Benchmark for epsilon-GaSe

Direct gap
- calculated, LDA+SOC: 0.54 eV
- calculated, HSE06 hybrid DFT: 1.84 eV
- calculated, GGA-PBE: 0.79 eV
- calculated, revPBE+D3(BJ): 0.85 eV
- calculated, PBE+D4: 0.76 eV
- calculated, revPBE+D3: 0.59 eV
- calculated, GLLB-SC: 1.49 eV
- calculated, PBE0: 2.31 eV
- calculated, GW (G0W0@PBEsol): 1.59 eV
- calculated, DFT-LDA: 0.55 eV
- calculated, GW (G0W0@r2SCAN): 2.18 eV
- calculated, GW (G0W0@PBE): 1.65 eV
- calculated, PBE+D3: 0.68 eV
- calculated, r2SCAN meta-GGA: 1.59 eV
- expt.: 2.02 eV (smallest direct gap, 2H epsilon layered hexagonal, 300 K, optical absorption)
- expt.: 2.13 eV (smallest direct gap, ε, single crystal, 4.2 K, magneto-optical absorption)

C44
- calculated, r2SCAN+rVV10 and r2SCAN: 9.4 GPa
- calculated, PET-MAD-S 1.6+D3(BJ) (machine-learned potential): 9.1 GPa
- calculated, PBE+D3(BJ): 10.61 GPa
- calculated, DFT-LDA: 9.18 GPa
- calculated, r2SCAN+rVV10: 9.1 GPa
- calculated, PET-OMAD-S+D3(BJ) (machine-learned potential): 14.71 GPa
- expt.: 9 GPa (295 K, ultrasound)
- expt.: 10.5 GPa (ε, single crystal, Brillouin scattering)
- expt.: 10.4 GPa (Brillouin scattering by Chiang et al.)
- expt.: 12.5 GPa (ε, neutron scattering)

Formation energy
- calculated, vdW-DF-cx: -0.549 eV/atom
- calculated, vdW-DF3-opt2: -0.556 eV/atom
- calculated, PBE+D3: -0.631 eV/atom
- calculated, r2SCAN+rVV10: -0.676 eV/atom
- calculated, GGA-PBE: -0.594 eV/atom
- calculated, revPBE+D3: -0.65 eV/atom
- calculated, DFT-LDA: -0.567 eV/atom
- calculated, optB86b-vdW: -0.562 eV/atom
- calculated, PET-OMat-S+D3(BJ) (machine-learned potential): -0.557 eV/atom
- calculated, HSE06 hybrid DFT: -0.697 eV/atom
- calculated, SevenNet-0+D3(BJ) (machine-learned potential): -0.58 eV/atom
- calculated, PET-MAD-S 1.6+D3(BJ) (machine-learned potential): -0.69 eV/atom
- calculated, PET-OMAD-S+D3(BJ) (machine-learned potential): -0.517 eV/atom
- calculated, r2SCAN meta-GGA: -0.693 eV/atom
- expt.: -159 kJ/mol, or -0.824 eV/atom (formation enthalpy, 298 K)

Lattice thermal conductivity at 300 K
- calculated, Boltzmann equation in r2SCAN+rVV10: 17.69 W/(m K)
- calculated, Boltzmann equation in the hybrid HSE06+D3, by the Boltzmann equation in HSE06: 16.89 W/(m K)
- calculated, r2SCAN+rVV10: 18 W/(m K)
- expt.: 16.2 W/(m K) (thermal conductivity, single crystal, in the basal plane, 300 K, read from curves of Guseinov & Rasulov 1966)
- expt.: 2 W/(m K) (thermal conductivity, single crystal, along c, 300 K, read from curves of Guseinov & Rasulov 1966)

Lattice constant a
- calculated, rVV10: 3.847 Å
- calculated, PBE+D3(BJ): 3.774 Å
- calculated, r2SCAN+rVV10: 3.758 Å
- calculated, r2SCAN+D3(BJ): 3.755 Å
- expt.: 3.75 Å (ε)
- expt.: 3.755 Å (ε)
- expt.: 3.743 Å (diffraction)
- expt.: 3.749 Å (epsilon-GaSe, hexagonal layered, powder X-ray diffraction)

C12
- calculated, PBE+D3(BJ): 25.01 GPa
- calculated, r2SCAN+rVV10: 28 GPa
- calculated, PET-MAD-S 1.6+D3(BJ) (machine-learned potential): 27 GPa
- calculated, r2SCAN+rVV10 and r2SCAN: 28.1 GPa
- calculated, DFT-LDA: 29.15 GPa
- calculated, PET-OMAD-S+D3(BJ) (machine-learned potential): 30.82 GPa
- expt.: 29 GPa (295 K, ultrasound)
- expt.: 32.5 GPa (Brillouin scattering by Chiang et al.)

Pressure slope of the gap
- calculated, r2SCAN+rVV10: -64.3 meV/GPa
- expt.: -115 meV/GPa (ε, single crystal, indirect gap, hydrostatic, up to 14 kbar, optical absorption)

Lattice constant c
- calculated, r2SCAN+rVV10: 16.05 Å
- calculated, r2SCAN+D3(BJ): 16.07 Å
- calculated, PBE+D3(BJ): 15.86 Å
- calculated, rVV10: 16 Å
- expt.: 15.946 Å (ε (2H))
- expt.: 15.919 Å (ε)
- expt.: 15.95 Å (295 K)
- expt.: 15.907 Å (epsilon-GaSe, hexagonal layered, powder X-ray diffraction)

Band gap
- calculated, PBE0: 2.31 eV
- calculated, rev-vdW-DF2: 0.61 eV
- calculated, DFT-LDA: 0.55 eV
- calculated, revPBE+D3(BJ): 0.85 eV
- calculated, r2SCAN+D3(BJ): 1.29 eV
- calculated, GLLB-SC: 1.49 eV
- calculated, GGA-PBE: 0.79 eV
- calculated, r2SCAN meta-GGA: 1.29 eV
- calculated, GW (G0W0@PBEsol): 1.57 eV
- calculated, revPBE+D3: 0.59 eV
- calculated, HSE06 hybrid DFT: 1.84 eV
- calculated, GW (G0W0@r2SCAN): 2.18 eV
- calculated, GW (G0W0@PBE): 1.61 eV
- calculated, LDA+SOC: 0.54 eV
- expt.: 2.0 eV (300 K)
- expt.: 2.1 eV (layered bulk, photoluminescence)

Bulk modulus
- calculated, PBE+D3(BJ): 30.92 GPa
- calculated, DFT-LDA: 31.51 GPa
- calculated, r2SCAN+D3(BJ): 31.16 GPa
- calculated, r2SCAN+rVV10: 32 GPa
- calculated, PET-MAD-S 1.6+D3(BJ) (machine-learned potential): 32.44 GPa
- calculated, PET-OMAD-S+D3(BJ) (machine-learned potential): 39.09 GPa
- expt.: 34 GPa (give or take 2, by compression)
- expt.: 28.6 GPa (the Reuss average, which is a lower bound, from measured elastic constants)